Calculated properties

At the rVV10 level, Zr2PtS4Se2 (space group C2/m) (remark: without LO-TO splitting) shows a highest-frequency Γ mode without LO–TO splitting of 309 cm⁻¹.
At the r²SCAN level, SnSi3 (space group Cm) shows a ΔHf of 0.11 eV/atom.
According to GW (G₀W₀@r2SCAN), ordered As2Se1.5Te1.5 (space group Cm, no. 8) (under biaxial strain of -1% in the (100) plane) has a calculated direct gap Eg,dir of 0.771 eV.
At the r²SCAN level, MgMn2Se2Te (space group Imm2) (on the lattice of MgZn2Se2Te) (remark: without LO-TO splitting) shows a highest-frequency Γ mode without LO–TO splitting of 312 cm⁻¹.
According to HSE06, Al5N4Sb (space group I-4m2, no. 119) has a ΔHf of -0.96 eV/atom.
According to r²SCAN, Li3TaSe2Te2 (space group Cmm2, no. 35) (under uniaxial strain of -0.75% in the [010] direction) has a static dielectric constant κ of 4.5.
According to r²SCAN, Ba2ZrGeO6 (space group P4/mmm, no. 123) (remark: doubtful) has a hole effective mass mh* harmonically averaged over directions of 1.290 m_e.
According to PET-OMat-S (machine-learned potential), Sn3Si6C (space group Imm2, no. 44) (under biaxial strain of +2% in the (001) plane) has a cell volume per atom of 22.7 Å3/atom.
According to r²SCAN, tetragonal barium peroxide (under uniaxial strain of -0.75% in the [110] direction) has a calculated direct gap Eg,dir of 2.750 eV.
According to MACE-MPA-0 (machine-learned potential), CaZrIr2 (space group P4/mmm, no. 123) (under biaxial strain of -1.5% in the (001) plane) has a lowest zone-center optical phonon frequency (negative if imaginary) of 77.01 cm⁻¹.
According to PBEsol, CsYCdCl6 (space group P312, no. 149) has an average electron effective mass of 0.75 m_e.
At the r²SCAN level, Ni3Pb (space group P63/mmc, no. 194) (remark: without LO-TO splitting) shows a highest-frequency Γ mode without LO–TO splitting of 246 cm⁻¹.
According to PBEsol, 9R-zinc sulfide has a cell volume per atom of 19.2 Å3/atom. In experiments on ZnS (10-layer polytype, P63mc), the volume is 19.76 Å³/atom (diffraction).
According to r²SCAN, Rb2NaLiZn2O4 (space group Cm, no. 8) (remark: doubtful) has a hole effective mass mh* harmonically averaged over directions of 1.378 m_e.
According to r2SCAN+D3(BJ), MgGa2SiN4 (space group I-42m) (at 6 GPa) has a calculated direct gap Eg,dir of 3.851 eV.
According to PBEsol, InGa3P3Sb (space group R3m, no. 160) has a cell volume per atom of 23.4 Å3/atom.
At the PBEsol level, CaO2 (space group Cmcm) shows a calculated direct gap Eg,dir of 2.948 eV.
According to PET-OMat-S (machine-learned potential), Mg2Rh3In (space group Cmmm, no. 65) (under uniaxial strain of -0.75% in the [100] direction) has a lowest zone-center optical phonon frequency (negative if imaginary) of 76.49 cm⁻¹.
At the HSE06 level, B2PSb (space group R3m, no. 160) ((11-20) biaxial strain, ε∥ = +4.5%, ε⊥ = 0) shows a calculated direct gap Eg,dir of 1.612 eV.
According to r²SCAN, Mg2BiSbO6 (space group R-3, no. 148) has a cell volume per atom of 12.6 Å3/atom.
At the MACE-MPA-0 (machine-learned potential) level, CoAuAgIn2 (space group P3m1, no. 156) shows a bulk elastic modulus of 77 GPa.
At the r2SCAN+SOC level, Hf2Ta2CN (space group Cmmm, no. 65) shows a ΔHf of -0.88 eV/atom.
According to HSE06, Hg2SnGeP4 (space group I-4, no. 82) has a cell volume per atom of 23.8 Å3/atom.
At the WC level, RbKAlF5 (space group Pmmm) shows a calculated direct gap Eg,dir of 6.617 eV.
At the vdW-DF2 level, Sc2CF2 (space group R-3m, no. 166) shows a ΔHf of -2.78 eV/atom.
According to HSE06, NbVF6 (space group I4/mmm, no. 139) has a cell volume per atom of 16.5 Å3/atom.
At the r²SCAN level, Mn2RuGa3 (space group P4/mmm) shows a density of states within about 0.4 eV of the Fermi energy of 0.524 states/eV per atom, a spin polarisation near the Fermi level of -42.57 %, a highest Gamma-point phonon wavenumber of the calculated cell of 251.8 cm⁻¹ and a maximum local spin moment of 3.662 μB.
According to PET-OMAD-S (machine-learned potential), HfGaS (space group P4/nmm) has a bulk elastic modulus of 128 GPa.
According to r²SCAN, NaLiZnSe2 (space group P3m1, no. 156) has a κl,avg (300 K) of 2.768 W/mK, a phonon thermal conductivity perpendicular to the c-axis at 300 K of 3.465 W/mK, a lattice thermal conductivity κL along c at 300 K of 1.373 W/mK and a directionally averaged lattice thermal conductivity at 300 K without isotope scattering of 2.820 W/mK.
At the SCAN level, Mo2RhCu (space group P4/mmm, no. 123) (in the Mo2RhPt lattice) shows a density of states within about 0.2 eV of the Fermi energy of 0.999 states/eV per atom and a Fermi-surface average of vF of 3.574 10⁵ m/s.
At the PBEsol level, LaLuS3 (space group Cmcm) (remark: doubtful) shows a mean electronic dielectric constant ε∞ of 7.792 and a polarization-averaged long-wavelength refractive index of 2.791.
According to PBEsol, Ca2MgNSb (space group P4/mmm, no. 123) has a cell volume per atom of 20.3 Å3/atom.